When MnRhPtIn in F-43m is calculated with r2SCAN, the density of states N(E) averaged over approximately EF ± 0.2 eV is 0.292 states/eV per atom, the average Fermi velocity is 7.303 10⁵ m/s, the spin polarisation near the Fermi level is 31.83 % and the highest spin magnetic moment among all atomic sites is 4.174 μ_B.

When zinc-blende GaAs in F-43m is calculated with GFN1-xTB (tight binding) (remark: without LO-TO splitting), the top zone-centre optical mode is 213 1/cm. As measured, it has a highest zone-centre phonon of 269.1 cm⁻¹ (polycrystal, 295 K, micro-Raman).

We ran WC on 3R-AgInO2 (-3% uniaxial strain along [11-20], other dimensions held) and found that its frequency of the lowest Γ-point optical mode (negative values denote imaginary frequencies) is 69.46 1/cm.

We ran DD-RSH-CAM on Cu2InGaS4 in I-4 (+0.75% uniaxial strain along [110]) and found that its calculated Eg^dir is 2.234 eV.

When TaNbC2 in Pmmn is calculated with rSCAN, the density of states N(E) averaged over approximately EF ± 0.2 eV is 0.314 states/eV per atom.

When Gd4Pd3PtBi4 in P-43m is calculated with r2SCAN, the frequency of the lowest Γ-point optical mode (negative values denote imaginary frequencies) is 74.22 1/cm.

We ran HSE06+D3(BJ) on SiS in Cmc21 and found that its calculated electronic band gap is 0.66 eV.

We ran HSE06 on YAgS2 in P3m1 and found that its calculated electronic band gap is 3.02 eV.

We ran PBEsol on ScZrZnCd in I4/mmm and found that its bulk modulus K is 93 GPa.

We ran r2SCAN on TiTaNb2Mo4 in R-3m and found that its density of states N(E) averaged over approximately EF ± 0.2 eV is 0.936 states/eV per atom.

When Ca2VO3 in Immm (+0.8% uniaxial strain along [010]) is calculated with HSE06, the net magnetic moment μ is 0.00 Bohr magnetons per atom.

We ran SevenNet-0 (machine-learned potential) on HfZr2WN4 in Pmm2 and found that its isotropic shear modulus μ (Hill approximation) is 90.36 GPa, its Hill Young's modulus EH is 243.5 GPa, its Poisson's ratio (Hill) is 0.347, its speed of sound (longitudinal, polycrystalline) is 5.980 km s⁻¹, its transverse sound velocity vt of the polycrystalline aggregate is 2.891 km s⁻¹ and its Debye characteristic temperature from elastic data is 428.1 K.

When mazorite (Ba3P2O8) (+4.5% shear strain between [1-100] and [11-20]) is calculated with HISS, the calculated Eg^dir is 7.915 eV.

When GaAlB3N5 in R3m is calculated with PBEsol, the bulk modulus K is 270 GPa.

We ran r2SCAN+SOC on V6PtNi in Pm-3 and found that its density of states N(E) averaged over approximately EF ± 0.2 eV is 1.286 states/eV per atom.

When V2O in P-3m1 is calculated with LDA, the atomic volume is 9.9 Å3/atom.

When thortveitite-type Sc2Si2O7 (+2.4% biaxial strain in the (001) plane, other dimensions held) is calculated with MS1, the calculated electronic band gap is 4.71 eV.

When LiYPtSi in F-43m is calculated with vdW-DF-cx, the frequency of the lowest Γ-point optical mode (negative values denote imaginary frequencies) is 146.6 1/cm.

We ran r2SCAN on Au5Cu3 in P4/mmm and found that its density of states N(E) averaged over approximately EF ± 0.2 eV is 0.287 states/eV per atom.

We ran AM05 on Cr2Ni in Fd-3m and found that its formation energy is 0.27 eV atom⁻¹.

When ZrWSn2Se4S4 in P-1 is calculated with HSE06, the formation energy is -0.63 eV atom⁻¹.

We ran r2SCAN+D3(BJ) on K2LuInO4 in P2/m and found that its frequency of the lowest Γ-point optical mode (negative values denote imaginary frequencies) is 105.4 1/cm, its average high-frequency dielectric constant is 3.530 and its n∞ (orientational average) is 1.879.

When TiMoN in P4/mmm is calculated with HSE06, the density of states N(E) averaged over approximately EF ± 0.2 eV is 0.620 states/eV per atom and the average Fermi velocity is 4.936 10⁵ m/s.

We ran WC+SOC on Hf2RuCu in Fm-3m and found that its density of states N(E) averaged over approximately EF ± 0.2 eV is 0.737 states/eV per atom and its average Fermi velocity is 3.543 10⁵ m/s.